With revPBE, we obtain for AlGa2InO6 (space group Cm, monoclinic) a computed Eg (direct) of 2.323 eV.
Calculations on Bi3Hg (space group I4/mmm, tetragonal) with r2SCAN meta-GGA yield a ΔEf of 0.19 eV/atom.
Calculations on SbSeTh (space group P4/nmm, tetragonal) with DFT (PBEsol) yield a bulk modulus K of 88 GPa.
With GFN1-xTB (tight binding), we obtain for Al3AsIn3P5 (space group P3m1, trigonal) (remark: without LO-TO splitting) a highest-frequency Γ mode without LO–TO splitting of 391 cm^-1.
Calculations on indium oxide (In2O3) (space group P-3m1, trigonal) with HSE06@PBE yield a computed bandgap of 2.15 eV. In the lab, In2O3 (cubic bixbyite, Ia-3) shows an optical gap of 3.75 eV.
With PBE+D3(BJ), we obtain for zinc germanium nitride (ZnGeN2) (space group P-6m2, hexagonal) a mean atomic volume of 13.0 Å3/atom. In experiments on ZnGeN2 (Pna21), the volume is 11.40 Å³/atom (diffraction).
Calculations on zinc metastannate (ZnSnO3) (space group Pnma, orthorhombic) (fixed CdSnO3 cell) with HSE06 hybrid DFT yield a computed bandgap of 2.62 eV. Experimentally, ZnSnO3 (phase not stated) has a band gap of 3.5 eV (1e+20 carriers per cm³).
Calculations on C2Hf2NTi (space group I4mm, tetragonal) with MACE-MPA-0 (machine-learned potential) yield a modulus of rigidity (Hill average) of 192.9 GPa, a Young's modulus E in the Hill approximation of 469.0 GPa, an elastic constant C11 of 526.6 GPa, an elastic constant C12 of 163.5 GPa, an elastic constant C13 of 127.6 GPa and an elastic constant C33 of 584.5 GPa.
With revTPSS, we obtain for BaBi2Mn2 (space group I4/mmm, tetragonal) (fixed BaMn2Sb2 cell) a total magnetic moment per atom of 0.00 μ_B/atom.
With GW (G₀W₀@PBE), we obtain for NaBiS2 (space group R-3m) a computed bandgap of 2.15 eV. Experimentally, NaBiS2 (alloy, Fm-3m) has a band gap of 1.4 eV (nanostructure, optical absorption).
Calculations on MoSi8W3 (space group C2/m, monoclinic) (-3% equibiaxial strain in (010)) with DFT (PBEsol) yield a lattice parameter a of 8.765 Å, a lattice parameter b of 9.149 Å, a unit-cell parameter c of 4.382 Å, a mass density of 9.504 g/cc, an average nearest-neighbor distance of 2.523 Å and a distance from silicon to the closest atom in its first coordination shell of 2.519 Å.
With DFT (PBEsol), we obtain for HfO7SnSr3 (space group I4mm, tetragonal) a mass density of 6.484 g/cc, an average nearest-neighbor distance of 2.166 Å, a lattice parameter a of 4.084 Å, a unit-cell parameter c of 20.64 Å and an average of the 6 shortest interatomic distances from the Sn site of 2.042 Å.
With HSE06@PBE, we obtain for HgZnS2 (space group P63mc) (+2.4% uniaxial strain along [11-20]) a computed bandgap of 1.32 eV.
Calculations on GeO2Sn (space group P4mm, tetragonal) with DFT (PBEsol) yield a hole effective mass (harmonic mean over directions) of 1.377 m_e.
Calculations on CaClF (space group P4/nmm, tetragonal) (+1.5% equibiaxial strain in (001)) with optB88-vdW (remark: doubtful) yield a hole effective mass (harmonic mean over directions) of 1.605 m_e.
Calculations on Co3Cu (space group I4/mmm, tetragonal) with DFT (PBEsol) yield a DOS near EF (about ±0.2 eV) of 1.300 states/eV per atom, a ⟨vF⟩ of 2.454 10⁵ m/s, an electron spin polarization in an energy window around EF of -74.53 % and a largest atomic spin magnetic moment of 1.774 μ_B.
With HSE06 hybrid DFT, we obtain for MgO4Sc2 (space group R3m, rhombohedral) a computed bandgap of 4.61 eV.
Calculations on K2O6PTa (space group Fm-3m, cubic) with DFT (PBEsol) (remark: without LO-TO splitting) yield a highest-frequency Γ mode without LO–TO splitting of 876 cm^-1.
With PET-OMat-S (machine-learned potential), we obtain for N5Nb4Zr (space group I4/mmm, tetragonal) a mean atomic volume of 11.3 Å3/atom.
Calculations on CuH2O4Si (space group Pm, monoclinic) with MACE-MPA-0 (machine-learned potential) yield a mean atomic volume of 8.0 Å3/atom. When CuH2O4Si (R-3) is measured, the volume is 9.34 Å³/atom (diffraction).
Calculations on AlBP2 (space group R3m, rhombohedral) with r2SCAN meta-GGA yield a frequency of the lowest Γ-point optical mode (negative values denote imaginary frequencies) of 146.4 cm^-1.
Calculations on fluorite CdF2 (space group Fm-3m) (+2% biaxial strain in the (111) plane) with DFT (PBE) (remark: without LO-TO splitting) yield a highest-frequency Γ mode without LO–TO splitting of 284 cm^-1. In experiments on unstrained CdF2 (Fm-3m), the highest zone-centre phonon is 315 cm⁻¹ (300 K, Raman scattering).
Calculations on CGe11 (space group P3m1, trigonal) (+1.6% equibiaxial strain in (0001)) with r2SCAN meta-GGA yield a mean atomic volume of 21.7 Å3/atom.
Calculations on C2NbTa (space group P4/mmm, tetragonal) (uniaxial strain ∥ [110]: +1.5%, transverse dimensions constant) with WC yield a DOS near EF (about ±0.2 eV) of 0.344 states/eV per atom, a ⟨vF⟩ of 8.420 10⁵ m/s, an energy difference ΔE with respect to the unstrained lattice of 4.777 meV/atom and a uniaxial normal stress (compression negative) of 9.235 GPa.